First-principles data

When Co3NiTi2 (Amm2) (on the lattice of Co3NiIn2) is calculated with DFT-PBE, the DOS within ~0.2 eV of EF is 1.180 states/eV per atom, the spin polarization around the Fermi energy is -47.57 % and the maximum local spin moment is 1.045 μ_B. We ran DFT (LDA) on pyrolusite (manganese dioxide) and found that its DOS within ~0.2 eV of EF is 0.257 states/eV per atom and its maximum local spin moment is 2.523 μ_B. In experiments on it, the ordered moment is 2.34 μB (for Mn). When Ag6ZnSn (Pmm2) (at 5 GPa) is calculated with PW91, the DOS within ~0.2 eV of EF is 0.323 states/eV per atom. We ran optB86b-vdW on a sheet of VMoS4 (on the lattice of NbMoS4) and found that its DOS within ~0.2 eV of EF is 0.492 states/eV per atom.